Simulation summary

NbTiSi4 (F222), (100) plane strained biaxially by +0.5%; MACE-MPA-0 (machine-learned potential); volume: 14.6 Å³ per atom
silicon(IV) oxide (P3121); PBE+D3; volume: 12.5 Å³ per atom [experiment: volume 12.56 Å³/atom (diffraction)]
G-phase Ni16Ti6Ge7, (110) plane strained biaxially by +1.2%; PET-MAD-S 1.6 (machine-learned potential); volume: 12.6 Å³ per atom
CsCl-type RuTi, [110] axis strained uniaxially by +1.2%; PET-OMat-S (machine-learned potential); volume: 14.7 Å³ per atom [experiment: unstrained RuTi (Pm-3m): volume 14.42 Å³/atom (diffraction)]